[r2SCAN] Cu2Zn in I4/mmm: calculated band gap = 0.00 eV
[vdW-DF2] tetragonal Co2LaB2 in I4/mmm, (100) face, 5.3 Å film (remark: doubtful: it includes the strain energy of another functional's geometry): surface energy = 1.95 J/m2
[PBE] zinc-blende indium monobismuthide: density of states within about 0.4 eV of the Fermi level = 0.133 states/eV per atom
[PBE] elemental bismuth, film with its surfaces parallel to the (11-20) planes, about 9 Å thick (remark: doubtful): density of states within about 0.2 eV of the Fermi level = 0.242 states/eV per atom
[SevenNet-l3i5 (machine-learned potential)] orthorhombic Ru2FeMn3As3 in Amm2: formation energy = -0.25 eV/atom
[PBE] α-quartz germanium oxide: volume = 14.3 Å³/atom; vs experimental value: volume = 13.54 Å³/atom (298 K, diffraction)
[PBE] N-phase sodium niobium oxide, (11-20) face, 5.4 Å film: ionization energy = 5.58 eV
[PBEsol] monoclinic WTaO3 in Cm: volume = 11.1 Å³/atom